- Ba2LaSbS6 [Fm-3m]: PET-OMAD-S (machine-learned potential) C11 116.1 GPa, C12 27.56 GPa, C44 -77.55 GPa
- TiS2 [P-3m1], +1% biaxial strain in the (0001) plane: PBE+D3(BJ) unit cell dimension a 3.391 Å, lattice parameter c 5.489 Å, density 3.402 g/cc, average nearest-neighbor distance 2.416 Å, distance from titanium to the closest atom in its first coordination shell 2.416 Å, d_max from Ti to its first coordination shell 2.416 Å; vs experimental value: unstrained TiS2 (hexagonal layered, P-3m1): a = 3.408, c = 5.699 Å (powder); unstrained TiS2 (hexagonal, P-3m1): density 3.22 g/cm³
- S4 Sn1 Ta1, 2D sheet: DFT-PBEsol density of states within about 0.2 eV of the Fermi energy 0.415 states/eV per atom
- monoclinic Ag1 Bi3 Na2 S6 [C2/m, monoclinic], +1% biaxial strain parallel to (001): DFT-r2SCAN (remark: doubtful) orientationally averaged effective hole mass (harmonic average) 0.517 m_0
- Rb2SnAs2 [Ibam]: DFT-PBEsol formation energy -0.40 eV atom⁻¹
- cubic Ba1 La1 O6 Ti2 [Fm-3m, cubic]: SevenNet-0 (machine-learned potential) bulk modulus 159 GPa
- hexagonal ordered MoS1.5Te0.5 [P-6m2, hexagonal], +1% biaxial strain parallel to (0001): DFT (LDA) calculated band-gap energy 0.00 eV
- monoclinic ordered PtS0.75Se0.75Te0.5 [Pm, monoclinic], +4.5% strain along [100], no Poisson relaxation: PBE+D3(BJ) E_strained − E_unstrained 5.921 meV atom⁻¹, uniaxial stress (+ tensile, − compressive) 1.951 GPa
- trigonal B1 Ga1 N1 P1 [P3m1, trigonal], fixed AlBNP cell: DFT-PBEsol average nearest-neighbor distance 1.762 Å, avg. NN distance at the Ga site (3 neighbors) 1.949 Å
- SnGe2Si2 [R3m], at 4 GPa: r2SCANh calculated band-gap energy 0.72 eV
- beta-Y2Si2O7 [C2/m], +1.5% uniaxial strain along [010], other dimensions held: DFT-PBEsol calculated Eg^dir 4.754 eV
- zinc-blende ScN [F-43m]: DFT-PBEsol relative energy (rocksalt phase = 0) 385.8 meV atom⁻¹